Simulation summary

At the GGA-PBE level, GePN3 [Amm2] (remark: without LO-TO splitting) shows a maximum zone-center phonon frequency (no LO-TO splitting) of 1066 cm⁻¹.
According to GGA-PBE, the zirconium niobium nitride ZrNbN2 [P3m1] has a formation energy from the elements of -1.38 eV atom⁻¹.
According to r²SCAN, cubic RbZnF3 ((110) in-plane biaxial strain of +1%) has an electron effective mass of 0.44 m₀.
Experimentally, ThO2 (Fm-3m) has a highest zone-centre phonon of 466 cm⁻¹ (by Raman spectroscopy, on a single crystal). At the PBEsol+D3(BJ)-ATM level, fluorite ThO2 ((001) in-plane biaxial strain of +1%) (remark: without LO-TO splitting) shows a maximum zone-center phonon frequency (no LO-TO splitting) of 465 cm⁻¹.
At the GGA-PBEsol level, Ge3Si11 [Imm2] shows an electron effective mass of 0.28 m₀.
According to GGA-PBEsol, Al2PAs [F-43m] has a formation energy from the elements of -0.50 eV atom⁻¹.
At the r2SCAN+D3(BJ) level, In8Te3Se3S2 [Pm] shows a m_h* (harmonic average over directions) of 0.230 m₀.
At the PET-OMat-S (machine-learned potential) level, Co4NiSi10 [C2/m] shows a bulk elastic modulus of 164 GPa.
According to revTPSS, the strontium titanium ruthenium oxide Sr2TiRuO6 [P4/mmm] has a DOS near E_F (about ±0.2 eV) of 0.320 states/eV per atom.
At the GGA-PBEsol level, In4Te2SeS [Fmm2] (-1% biaxial strain in the (010) plane) shows a longest Se bond length in the first coordination shell of 2.633 Å and a (010) out-of-plane strain of 0.678 %.
In the lab, Pb0.5Sr0.5TiO3 (alloy) shows an optical gap of 3.55 eV (film). According to GGA-PBE, the strontium lead titanium oxide SrPbTi2O6 [Pmm2] ((100) in-plane biaxial strain of +0.8%) has a calculated VBM–CBM gap of 2.00 eV.
According to PBE+D3(BJ), CdCl2 [R-3m] (+1.5% uniaxial strain along [1-100]) has a minimum optical phonon frequency ω_min at the Γ point (imaginary modes negative) of 125.8 cm⁻¹.
At the r²SCAN level, the yttrium gallium nitride YGaN2 [P3m1] (+2.4% biaxial (0001) strain at constant perpendicular cell length) (remark: doubtful: it includes the strain energy of another functional's geometry) shows a strain energy of 7.236 meV/atom.
At the GGA-PBEsol level, Nb5Si3 [P63/mcm] (-3% biaxial strain in the (11-20) plane, other dimensions held) (remark: doubtful: the average over energy may be far from the value at the Fermi level itself, and can even change the other way) shows a DOS near E_F (about ±0.4 eV) of 0.656 states/eV per atom.
At the GGA-PBE level, IrAg3 [Pnnm] shows a V/N of 16.7 Å3/atom.
According to SCAN, the indium gallium aluminum antimonide InGa2Al2Sb5 [Imm2] has an electron effective mass of 0.04 m₀.
According to DFT-LDA, Cu2InGaO4 [P-3m1] has a V/N of 12.0 Å3/atom.
According to GGA-PBE, the iron gallium nitride Fe2GaN3 [Imm2] ((100) in-plane biaxial strain of +2.4%) has a lattice parameter a of 3.051 Å, a lattice constant b of 9.671 Å, a c-axis length of 4.328 Å, a density ρ of 5.811 g/cc, an average distance from each atom to its closest neighbor of 1.867 Å and a shortest N–X distance (X in the first shell) of 1.842 Å.
According to rVV10, CoSb6Te2 [P-62m] has a V/N of 28.5 Å3/atom.
According to PET-OMAD-S (machine-learned potential), the barium strontium titanium oxide BaSrTi2O6 [Pm] ((100) in-plane biaxial strain of -1.6%) has a V/N of 12.2 Å3/atom.
At the GGA-PBE level, Mo2CuAl [P4/mmm] shows a DOS near E_F (about ±0.2 eV) of 0.503 states/eV per atom, an average Fermi velocity of 5.508 10⁵ m/s, an unscreened plasma energy averaged over polarisation directions of 5.872 eV, a free-carrier plasma energy in the ab plane of 6.407 eV, a c-axis Drude plasma frequency of 4.620 eV and a mean ρ_0 × λ over crystal directions of 9.491 10⁻¹⁶ Ω m².
According to SevenNet-0+D3(BJ) (machine-learned potential), MoSeS [C2/m] ((100) in-plane biaxial strain of -2%) has a strain energy of 9.050 meV/atom and an average in-plane stress (σ_xx + σ_yy)/2 (tensile > 0) of -4.644 GPa.
At the PET-MAD-S 1.6 (machine-learned potential) level, the cadmium beryllium telluride Cd4BeTe5 [R3m] shows an elastic stiffness constant C44 of 11.67 GPa, a Poisson's ratio (Hill) of 0.346, a longitudinal wave velocity of the polycrystalline aggregate of 3.242 km s⁻¹, a S-wave velocity of the polycrystalline material of 1.572 km s⁻¹ and a θ_D^el of 164.6 K.
At the PET-OMat-S (machine-learned potential) level, NiPdSi2 [P21] (remark: without LO-TO splitting) shows a maximum zone-center phonon frequency (no LO-TO splitting) of 328 cm⁻¹.